Calculated properties

| crystal | space group | case | theory | remark | result | expt. |
|---|---|---|---|---|---|---|
| ordered Sn<sub>0.5</sub>Si<sub>0.25</sub>Ge<sub>0.25</sub>Se<sub>2</sub> | - | 2D slab, biaxially strained in plane by +2.4% | LDA | - | conduction band minimum below the vacuum level 5.8 eV | - |
| CrO | #131 | (001) plane strained biaxially by +0.8% | r2SCAN | - | electron effective mass m* 0.97 m₀ | - |
| 2H-WSe<sub>2</sub> | #194 | at 1.5 GPa | PBE+D3(BJ) | - | cell length a 3.264 Å; c 12.58 Å; crystal density 9.776 g/cm³; avg. NN distance r<sub>NN</sub> 2.530 Å; minimum distance from Se to its nearest neighbors 2.530 Å; longest center-to-vertex distance in the Se coordination polyhedron 2.530 Å | WSe2 (2H hexagonal, P63/mmc) at ambient pressure: a = 3.282, c = 12.96 Å (quoted from earlier work); WSe2 (P63/mmc) at ambient pressure: density 9.32 g/cm³ |
| CeRhIn5 | P4/mmm | -3.6% biaxial strain in the (001) plane, other dimensions held | PBEsol | - | computed energy gap 0.0 eV | unstrained CeRhIn5 (P4/mmm): band gap 0 eV (a metal, no gap) |
| Ti<sub>4</sub>PdPt<sub>3</sub>Ge<sub>4</sub> | #215 | - | WC | - | electron effective mass m* 0.54 m₀ | - |
| TiNbSi<sub>4</sub> | #22 | (100) plane strained biaxially by +1.5% | MACE-MPA-0 (machine-learned potential) | - | atomic volume 15 Å^3/atom | - |
| ordered Mg<sub>0.25</sub>Zn<sub>0.75</sub>S<sub>0.5</sub>Se<sub>0.5</sub> | #156 | at 2 GPa | PBE+D3(BJ) | - | electron effective mass m* 0.16 m₀ | - |
| MgO | Pm-3n | - | LDA | - | ε(0) 5 | MgO (cubic, Fm-3m): static permittivity 10 |
| WGe | P-6m2 | - | PBEsol | - | enthalpy of formation 0.2 eV atom⁻¹ | - |
| AuPdAl<sub>4</sub> | #66 | - | PET-OMat-S (machine-learned potential) | - | min. optical phonon freq. at Γ (imag. as negative) 54.70 1/cm | - |
| W2Si3C5 | I-4m2 | -3% biaxial strain in the (001) plane, other dimensions held | PBEsol | doubtful: the average over energy may be far from the value at the Fermi level itself, and can even change the other way | density of electronic states g(E) within roughly 0.2 eV on either side of the Fermi level 0.346 states/eV per atom | - |
| ordered Si<sub>0.5</sub>Ge<sub>0.5</sub> | #194 | - | PBE | - | bulk modulus K 72 GPa | - |
| Li<sub>3</sub>As | #221 | - | SCAN | - | density of electronic states g(E) within roughly 0.2 eV on either side of the Fermi level 0.449 states/eV per atom | - |
| ordered Si<sub>0.5</sub>Sn<sub>0.5</sub> | #164 | - | PW91 | - | atomic volume 27 Å^3/atom | - |
| AlNbO<sub>4</sub> | #115 | - | MACE-MPA-0+D3(BJ) (machine-learned potential) | - | enthalpy of formation -2.8 eV atom⁻¹ | - |
| Zn3HgSeSTe2 | P3m1 | on the lattice of Cd3HgSeSTe2 | PBEsol | - | computed energy gap 0.0 eV | - |
| ZnSnO<sub>3</sub> | #155 | R3 symmetry before relaxation | PBEsol | - | computed energy gap 1.1 eV | ZnSnO3 (R-3): optical gap 3.7 eV (at an unstated temperature, by optical absorption) |
| HfNi2Si2 | I4/mmm | -2% uniaxial strain along [001] | MACE-MPA-0 (machine-learned potential) | - | strain energy 2.826 meV per atom; uniaxial stress (tension positive) -3.346 GPa | - |
| B3 ZnO | - | (110) plane strained biaxially by -3% | LDA (VWN) | - | computed E<sub>g</sub>^dir 0.635 eV | unstrained ZnO (zinc blende, F-43m): band gap 3.27 eV |
| TaMo<sub>3</sub>S<sub>6</sub>Se<sub>2</sub> | #6 | (001) plane strained biaxially by -2% | PBE+D3(BJ) | - | atomic volume 18 Å^3/atom | - |
| K<sub>2</sub>AuPCl<sub>6</sub> | #225 | - | LAK | - | computed energy gap 0.0 eV | - |
| ordered Sc<sub>1.5</sub>Al<sub>1.5</sub>YN<sub>4</sub> | #8 | cell parameters taken from Sc<sub>3</sub>In<sub>2</sub>Al<sub>3</sub>N<sub>8</sub> | SCAN | - | electron effective mass m* 0.49 m₀ | - |
| GaAs | P63/mmc | - | revPBE+D3(BJ) | - | bulk modulus K 82 GPa | GaAs (phase not stated): bulk modulus 75.5 GPa (298 K, cubic, from single-crystal elastic constants) |
| SnCdSe<sub>2</sub> | #123 | - | r2SCAN | - | atomic volume 25 Å^3/atom | - |